At the PBEsol level, cubic WO₃ shows a Hill shear modulus of 130.7 GPa, a VRH Young's modulus of 333.2 GPa, a second-order elastic constant C11 of 648.6 GPa, a second-order elastic constant C12 of 45.90 GPa and a second-order elastic constant C44 of 68.80 GPa.
According to GFN1-xTB (tight binding), GaP has a Hill shear modulus of 39.73 GPa, a VRH Young's modulus of 99.88 GPa, a second-order elastic constant C11 of 105.5 GPa, a second-order elastic constant C12 of 50.00 GPa, a second-order elastic constant C44 of 50.54 GPa and a Poisson's ratio (Voigt–Reuss–Hill average) of 0.257. When it is measured, the shear modulus is 58 GPa (zincblende, isotropic polycrystal average), the Young's modulus is 142.9 GPa (zincblende, isotropic polycrystal average), the C11 is 141.2 GPa (single crystal, 300 K), the C12 is 62.03 GPa (zinc blende, 300 K), the C44 is 70.47 GPa (zincblende, single crystal, 300 K, n-type, 1-8e16 cm-3) and the Poisson's ratio is 0.31 (single crystal).
At the PBEsol level, B4 MgO shows a Hill shear modulus of 41.09 GPa, a VRH Young's modulus of 110.0 GPa, a second-order elastic constant C11 of 195.5 GPa, a second-order elastic constant C12 of 104.5 GPa and a second-order elastic constant C13 of 100.1 GPa. As measured, MgO (Fm-3m) has a shear modulus of 132 GPa (298 K) and a Young's modulus of 305 GPa (polycrystal, fully dense).
According to PET-MAD-S 1.6+D3(BJ) (machine-learned potential), MgScSe₂I (I4̄m2, tetragonal) has a Hill shear modulus of 15.27 GPa, a VRH Young's modulus of 41.17 GPa, a second-order elastic constant C11 of 58.08 GPa, a second-order elastic constant C12 of 27.94 GPa, a second-order elastic constant C13 of 39.49 GPa and a second-order elastic constant C33 of 98.79 GPa.
According to PET-OMat-S (machine-learned potential), PdPtSi (P6̄2m, hexagonal) has a Hill shear modulus of 52.11 GPa, a VRH Young's modulus of 143.2 GPa, a second-order elastic constant C11 of 268.1 GPa, a second-order elastic constant C12 of 189.0 GPa, a second-order elastic constant C13 of 153.2 GPa and a second-order elastic constant C33 of 207.8 GPa.
According to PBE+D3(BJ), ZrPCl (P3m1, trigonal) has a Hill shear modulus of 21.51 GPa, a VRH Young's modulus of 52.83 GPa, a second-order elastic constant C11 of 105.4 GPa, a second-order elastic constant C12 of 22.19 GPa and a second-order elastic constant C13 of 8.53 GPa.
At the PET-MAD-S 1.6 (machine-learned potential) level, MgCd₂SeTe₂ (P3m1, trigonal) shows a Hill shear modulus of 13.30 GPa, a VRH Young's modulus of 35.87 GPa, a second-order elastic constant C11 of 60.73 GPa, a second-order elastic constant C12 of 29.24 GPa, a second-order elastic constant C13 of 27.65 GPa and a second-order elastic constant C33 of 65.72 GPa.
According to PET-OMAD-S (machine-learned potential), PdAgCuBi (P3m1) has a Hill shear modulus of 14.44 GPa, a VRH Young's modulus of 41.19 GPa, a second-order elastic constant C11 of 96.75 GPa, a second-order elastic constant C12 of 81.22 GPa, a second-order elastic constant C13 of 96.65 GPa and a second-order elastic constant C33 of 145.4 GPa.
At the MACE-MPA-0 (machine-learned potential) level, LiAg₂Al (P4/mmm, tetragonal) shows a Hill shear modulus of 23.76 GPa, a VRH Young's modulus of 63.37 GPa, a second-order elastic constant C11 of 73.78 GPa, a second-order elastic constant C12 of 61.33 GPa, a second-order elastic constant C13 of 54.63 GPa and a second-order elastic constant C33 of 82.01 GPa.
At the r2SCAN level, CsSnI3 (Pm-3m) (on the lattice of CsSnBr3) shows a Hill shear modulus of 14.28 GPa, a VRH Young's modulus of 38.32 GPa, a second-order elastic constant C11 of 88.57 GPa, a second-order elastic constant C12 of 16.46 GPa, a second-order elastic constant C44 of 6.79 GPa and a Poisson's ratio (Voigt–Reuss–Hill average) of 0.342.
According to PET-OMat-S (machine-learned potential), LiMg₂ (P6₃/mmc, hexagonal) has a Hill shear modulus of 17.24 GPa, a VRH Young's modulus of 42.60 GPa and a structural energy difference relative to the P3̄m1 form of -11.60 meV atom⁻¹.
According to PET-OMat-S (machine-learned potential), TlBGaAl₂As₅ (R3m, rhombohedral) has a Hill shear modulus of 31.14 GPa, a VRH Young's modulus of 80.17 GPa, a second-order elastic constant C11 of 101.6 GPa, a second-order elastic constant C12 of 38.77 GPa, a second-order elastic constant C13 of 38.18 GPa and a second-order elastic constant C33 of 136.3 GPa.
According to MACE-MPA-0+D3(BJ) (machine-learned potential), MgZnSe₂ (R3m, rhombohedral) has a Hill shear modulus of 20.51 GPa, a VRH Young's modulus of 54.87 GPa, a second-order elastic constant C11 of 91.09 GPa, a second-order elastic constant C12 of 42.37 GPa, a second-order elastic constant C13 of 35.56 GPa and a second-order elastic constant C33 of 98.63 GPa.
According to SevenNet-0 (machine-learned potential), AgBr (F4̄3m, cubic) has a Hill shear modulus of 3.93 GPa, a VRH Young's modulus of 11.31 GPa, a second-order elastic constant C11 of 33.34 GPa, a second-order elastic constant C12 of 29.30 GPa, a second-order elastic constant C44 of 6.12 GPa and a Poisson's ratio (Voigt–Reuss–Hill average) of 0.439. Experimentally, AgBr (Fm-3m) has a Young's modulus of 25.3 GPa. Experimentally, AgBr (rock salt, Fm-3m) has a shear modulus of 8.89 GPa (298 K, Hill average of single-crystal constants, ultrasonic pulse) and a Poisson's ratio of 0.398 (298 K, Hill average of single-crystal constants, ultrasonic pulse).
According to PET-MAD-S 1.6 (machine-learned potential), VTiGeSi₃ (C2, monoclinic) has a Hill shear modulus of 119.6 GPa and a VRH Young's modulus of 281.1 GPa.
At the PET-OMat-S (machine-learned potential) level, Ru2NiCo (R-3m) shows a Hill shear modulus of 126.6 GPa, a VRH Young's modulus of 319.6 GPa, a second-order elastic constant C11 of 419.8 GPa, a second-order elastic constant C12 of 153.4 GPa, a second-order elastic constant C13 of 108.5 GPa and a second-order elastic constant C33 of 435.3 GPa.
According to PET-OMAD-S (machine-learned potential), CuSbS₂ (C2/c, monoclinic) has a Hill shear modulus of 16.01 GPa, a VRH Young's modulus of 42.67 GPa, a Poisson's ratio (Voigt–Reuss–Hill average) of 0.333, a longitudinal sound velocity vl (polycrystalline) of 3.505 km/s, a transverse sound velocity vt of the polycrystalline aggregate of 1.755 km/s and an elastic-constant Debye temperature TD of 216.2 K. In the lab, CuSbS2 (Pnma) shows a longitudinal speed of sound of 3.13 km/s (single crystal, ultrasound).
According to PET-OMat-S (machine-learned potential), inverse Heusler Mn₂CoSi has a Hill shear modulus of 115.0 GPa, a VRH Young's modulus of 291.9 GPa, a second-order elastic constant C11 of 314.6 GPa, a second-order elastic constant C12 of 159.4 GPa, a second-order elastic constant C44 of 149.7 GPa and a Poisson's ratio (Voigt–Reuss–Hill average) of 0.270.
At the PET-OMat-S (machine-learned potential) level, delta-NbN shows a Hill shear modulus of 69.32 GPa, a VRH Young's modulus of 191.5 GPa, an E − E(WC-type) of 244.8 meV atom⁻¹, a Poisson's ratio (Voigt–Reuss–Hill average) of 0.381, a longitudinal sound velocity vl (polycrystalline) of 6.708 km/s and a transverse sound velocity vt of the polycrystalline aggregate of 2.938 km/s. Measurements on it find a shear modulus of 165 GPa (Voigt average of elastic constants measured by neutron scattering), a Young's modulus of 360 GPa (cubic, 298 K) and a Poisson's ratio of 0.26 (sound velocity). Measurements on NbN (hexagonal epsilon-NbN, P63/mmc) find a longitudinal speed of sound of 8.77 km/s (ceramic, 300 K, ultrasonic interferometry) and a transverse speed of sound of 4.91 km/s (ceramic, 300 K, ultrasonic interferometry).
According to PET-OMAD-S (machine-learned potential), YGa2AlN4 (Pm) has a Hill shear modulus of 61.63 GPa and a VRH Young's modulus of 163.3 GPa.
At the GFN1-xTB (tight binding) level, Al3PAs2 (Cmc21) shows a Hill shear modulus of 31.69 GPa, a VRH Young's modulus of 82.32 GPa, a Poisson's ratio (Voigt–Reuss–Hill average) of 0.299, a Vickers hardness predicted by an empirical model of 4.785 GPa, a longitudinal sound velocity vl (polycrystalline) of 5.724 km/s and a transverse sound velocity vt of the polycrystalline aggregate of 3.066 km/s.
At the MACE-MPA-0 (machine-learned potential) level, FePtNi6 (Pmm2) shows a Hill shear modulus of 81.40 GPa and a VRH Young's modulus of 215.8 GPa.
According to MACE-MPA-0 (machine-learned potential), Pb₂TiTaO₆ (P4/mmm, tetragonal) has a Hill shear modulus of 70.29 GPa, a VRH Young's modulus of 183.6 GPa, a second-order elastic constant C11 of 278.3 GPa, a second-order elastic constant C12 of 112.8 GPa, a second-order elastic constant C13 of 104.7 GPa and a second-order elastic constant C33 of 228.8 GPa.
According to r2SCAN, ferroelectric LiTaO3 (R3c) has a Hill shear modulus of 93.12 GPa, a VRH Young's modulus of 226.8 GPa, a second-order elastic constant C11 of 241.9 GPa, a second-order elastic constant C12 of 53.29 GPa, a second-order elastic constant C13 of 84.89 GPa and a second-order elastic constant C33 of 285.4 GPa. In experiments on it, the shear modulus is 92.02 GPa (trigonal, 298 K, Hill average of single-crystal elastic constants), the Young's modulus is 200 GPa (approximate value), the C11 is 229.8 GPa (single crystal, 298 K, constant field), the C12 is 47 GPa (single crystal, 298 K), the C13 is 79 GPa and the C33 is 271 GPa (single crystal, 298 K, constant field).
At the PET-OMat-S+D3(BJ) (machine-learned potential) level, In4Se3S (P3m1) shows a Hill shear modulus of 14.51 GPa, a VRH Young's modulus of 37.05 GPa, a second-order elastic constant C11 of 65.24 GPa, a second-order elastic constant C12 of 23.52 GPa, a second-order elastic constant C13 of 13.54 GPa and a second-order elastic constant C33 of 33.80 GPa.
According to MACE-MPA-0 (machine-learned potential), HfTiNb₂O₈ (C222, orthorhombic) has a Hill shear modulus of 33.09 GPa and a VRH Young's modulus of 91.79 GPa.
According to PBE+D3(BJ), MgH4ZnO4 (P2/m) has a Hill shear modulus of 37.96 GPa, a VRH Young's modulus of 93.63 GPa and a Poisson's ratio (Voigt–Reuss–Hill average) of 0.233.
At the PET-OMat-S (machine-learned potential) level, Pt₂PdNiSi₄ (Pm, monoclinic) shows a Hill shear modulus of 60.29 GPa, a VRH Young's modulus of 160.9 GPa, a Poisson's ratio (Voigt–Reuss–Hill average) of 0.335, a longitudinal sound velocity vl (polycrystalline) of 5.035 km/s, a transverse sound velocity vt of the polycrystalline aggregate of 2.510 km/s and an elastic-constant Debye temperature TD of 344.0 K.
At the PBE level, SrS (Fm3̄m, cubic) (same cell size and shape as SrSe) shows a Hill shear modulus of 24.69 GPa, a VRH Young's modulus of 57.32 GPa, a second-order elastic constant C11 of 58.24 GPa, a second-order elastic constant C12 of 13.11 GPa and a second-order elastic constant C44 of 26.22 GPa.
According to PBE+D3(BJ), MgSiN₂ (P3m1, trigonal) has a Hill shear modulus of 84.18 GPa, a VRH Young's modulus of 213.8 GPa, a second-order elastic constant C11 of 294.7 GPa, a second-order elastic constant C12 of 104.9 GPa and a second-order elastic constant C13 of 66.46 GPa. Experiment gives MgSiN2 (Pna21) a shear modulus of 113 GPa (powder) and a Young's modulus of 281 GPa (powder).
At the MACE-MPA-0 (machine-learned potential) level, CoIrNi₂Si₄ (Pm, monoclinic) shows a Hill shear modulus of 79.51 GPa and a VRH Young's modulus of 206.7 GPa.
According to rVV10, TlGaSSe (P-6m2) has a Hill shear modulus of 13.77 GPa, a VRH Young's modulus of 35.76 GPa, a second-order elastic constant C11 of 65.77 GPa, a second-order elastic constant C12 of 21.27 GPa, a second-order elastic constant C13 of 14.11 GPa and a second-order elastic constant C33 of 43.01 GPa.